Calculated properties

When orthorhombic MnPbSeTe (No. 31) is calculated with hybrid DFT (HSE06) (remark: not the ground state), the maximum site-projected spin moment is 4.513 Bohr magnetons.

When monoclinic MgCuF4 (No. 14) is calculated with MS2, the maximum site-projected spin moment is 0.802 Bohr magnetons.

We ran PBEsol+SOC on CsFeF6 (R-3m) and found that its maximum site-projected spin moment is 2.285 Bohr magnetons and its largest orbital moment magnitude on any atom is 0.006 Bohr magnetons.

When cubic Mn4Pd4BiSb3 (No. 215) is calculated with DFT (PBEsol), the maximum site-projected spin moment is 3.983 Bohr magnetons, the isotropic Poisson ratio (VRH) is 0.400, the isotropic aggregate VP is 3.975 km s⁻¹, the isotropic aggregate VS is 1.624 km s⁻¹ and the Debye temperature derived from elastic moduli is 203.3 K.

We ran MGGAC on tetragonal MnS (manganese(II) sulfide) (No. 119) and found that its maximum site-projected spin moment is 4.406 Bohr magnetons. As measured, MnS (α, Fm-3m) has an ordered moment of 5 μB (for Mn, low temperature, neutron diffraction).

When NaCeS2 (R-3m) (on the lattice of NaCeSe2) is calculated with MVS, the maximum site-projected spin moment is 1.110 Bohr magnetons.

We ran optB88-vdW on rhombohedral Ba2LaRuO6 (No. 148) (-2% uniaxial strain along [11-20]) (remark: not the ground state) and found that its maximum site-projected spin moment is 1.958 Bohr magnetons. Measurements on unstrained Ba2LaRuO6 (P-1) find an ordered moment of 1.96 μB (powder, for Ru, neutron diffraction).

We ran PBEsol+U on LiCo2GaO4 (I-42m) and found that its maximum site-projected spin moment is 2.611 Bohr magnetons.

When trigonal Ge2NiF6 (No. 147) is calculated with r2SCAN+rVV10, the maximum site-projected spin moment is 1.764 Bohr magnetons.

When orthorhombic copper germanate (No. 51) (+0.5% biaxial strain in the (001) plane) is calculated with vdW-DF2 (remark: not the ground state), the maximum site-projected spin moment is 0.058 Bohr magnetons.

When tetragonal SrMoF6 (No. 87) (-1% uniaxial strain along [110]) is calculated with DFT (r2SCAN), the maximum site-projected spin moment is 1.262 Bohr magnetons.

We ran hybrid DFT (HSE06) on CsNdS2 (R-3m) and found that its maximum site-projected spin moment is 2.988 Bohr magnetons.

We ran PBEsol+SOC on rhombohedral CuAlF6 (No. 148) and found that its maximum site-projected spin moment is 1.107 Bohr magnetons and its largest orbital moment magnitude on any atom is 0.103 Bohr magnetons.

We ran LC-ωPBE on tetragonal Rb2VF4 (No. 139) (+0.5% biaxial strain in the (001) plane) and found that its maximum site-projected spin moment is 2.444 Bohr magnetons, its strain energy is 0.295 meV/atom and its average in-plane stress (tensile positive) is 0.531 GPa.

When K2MnCl4Br2 (I4/mmm) (+1.2% biaxial strain in the (001) plane) is calculated with DFT (r2SCAN), the maximum site-projected spin moment is 3.068 Bohr magnetons, the strain energy is 0.524 meV/atom and the average in-plane stress (tensile positive) is 0.252 GPa.

When rhombohedral MnZrO3 (No. 148) is calculated with DFT (PBEsol), the maximum site-projected spin moment is 4.175 Bohr magnetons.

When orthorhombic Cu2MnTiS2Se2 (No. 42) is calculated with r2SCANh (remark: not the ground state), the maximum site-projected spin moment is 4.415 Bohr magnetons.

When cubic FeWF6 (No. 225) is calculated with WC (remark: doubtful: the run may have ended in a false, metastable or unconverged electronic or spin state), the maximum site-projected spin moment is 3.568 Bohr magnetons.

We ran LAK on rhombohedral SrVO2 (No. 166) (remark: not the ground state) and found that its maximum site-projected spin moment is 2.570 Bohr magnetons.

We ran HISS on monoclinic CoPb2I6 (No. 12) and found that its maximum site-projected spin moment is 2.733 Bohr magnetons.

We ran TASK on InFeB2O6 (R-3) (+2% uniaxial strain along [11-20], other dimensions held) (remark: not the ground state) and found that its maximum site-projected spin moment is 4.305 Bohr magnetons.

We ran SCAN0 on Mn2CdHgS3Se (Pm) (on the lattice of Zn2CdHgS3Se) and found that its maximum site-projected spin moment is 4.524 Bohr magnetons.

When AgMn2InTe4 (I-42m) (-1.5% biaxial strain in the (001) plane) is calculated with DFT (PBEsol), the maximum site-projected spin moment is 4.073 Bohr magnetons, the strain energy is 1.635 meV/atom and the average in-plane stress (tensile positive) is -0.567 GPa.

We ran DFT-LDA on monoclinic Rb3Cr3SeS5 (No. 8) and found that its maximum site-projected spin moment is 2.946 Bohr magnetons.